First-principles data

- HfTiNi2Ge4 (P4mm), zirconium at the hafnium position (Zr_Hf), 1 in every 4 substituted: r2SCAN meta-GGA unit-cell parameter a 3.747 Å, cell length c 8.654 Å, average bond length at the dopant site (12 nearest neighbors) 2.880 Å, per-atom volume change ΔV/V0 0.311 %
- Co2Al5 (P63/mmc), lead at the aluminum position (Pb_Al) (next to 6 Al and 6 Co), 1 in every 20 substituted: WC (remark: doubtful: it includes the strain energy of another functional's geometry) substitution energy E_sub 3.3 eV
- Bi2FeAlO6 (R-3), neutral Al-on-Fe antisite, 40-atom cell: r2SCAN meta-GGA (remark: not the ground state) average outward movement of the atoms coordinating the defect site -0.147 Å, maximum change in position of a host atom 0.478 Å
- Zr3Ga3Al, (100) film, around 10 Å in thickness, indices relative to the ordered structure's axes, outermost Al exchanged for Cd: GGA-PBEsol work function 3.9 eV
- Sr2SeBr2, tellurium at the bromine position (Te_Br) in a sheet, 1 in every 14 substituted: TASK VBM depth below vacuum 6.4 eV
- TlGaO2 (C2/m): MGGAC calculated largest Eg near the Fermi energy 1.760 eV, calculated highest occupied to lowest unoccupied eigenvalue gap 1.760 eV
- Ni3Cu3Al2 (P3m1), palladium at the nickel position (Pd_Ni) (next to 12 Ni), 8.33% Pd doping: r2SCAN meta-GGA density of states N(E) averaged over approximately EF ± 0.4 eV 0.638 states/eV per atom, degree of spin polarisation around EF -45.75 %, net magnetic moment of the simulation cell (spin only) 5.717 Bohr magnetons, maximum local spin moment 0.803 Bohr magnetons
- L21 FeCo2Ga(110) surface, 8.0 Å thick: HSE06 hybrid DFT (remark: doubtful) work function 4.6 eV
- In3CuAl3Ge2 (P-62m): PBEsol+D3(BJ) C33 116.3 GPa, C44 34.03 GPa, ν (Hill average) 0.358, longitudinal sound velocity vl (polycrystalline) 4.181 km/s, isotropic aggregate VS 1.969 km/s, elastic-constant Debye temperature TD 250.6 K
- MgCo2P2 (I4/mmm), In substituting for Mg, 1 in 5: r2SCAN meta-GGA density of states N(E) averaged over approximately EF ± 0.4 eV 0.576 states/eV per atom
- orthorhombic perovskite ZnGeO3: HSE12 calculated largest Eg near the Fermi energy 4.693 eV, calculated highest occupied to lowest unoccupied eigenvalue gap 4.693 eV
- D024 TiPd3 (P63/mmc): GGA-PBEsol ΔEf -0.7 eV atom⁻¹; vs measured: formation enthalpy = -260 kJ/mol
- TaPtS2Se2, chlorine at the selenium position (Cl_Se) (next to 2 Pt and 1 Ta) in a sheet, 12.5% Cl doping: GGA-PBEsol distance between the outermost atomic planes 3.774 Å, average bond length at the dopant site (3 nearest neighbors) 2.912 Å, per-atom area change ΔA/A0 0.507 %
- TiCoPtCu (Pmmm), gold at the platinum position (Au_Pt), 1 in every 8 substituted: r2SCAN meta-GGA density of states N(E) averaged over approximately EF ± 0.4 eV 0.536 states/eV per atom
- Sc2Nb3Ge3 (Amm2), arsenic at the germanium position (As_Ge) (site 2 of 4), 1 in every 12 substituted: r²SCAN+rVV10 (remark: doubtful: it includes the strain energy of another functional's geometry) substitution energy E_sub -0.5 eV
- Sc4WRu5(110) surface (P4/mmm), 6.6 Å thick: r2SCAN meta-GGA (remark: doubtful) density of states N(E) averaged over approximately EF ± 0.2 eV 0.873 states/eV per atom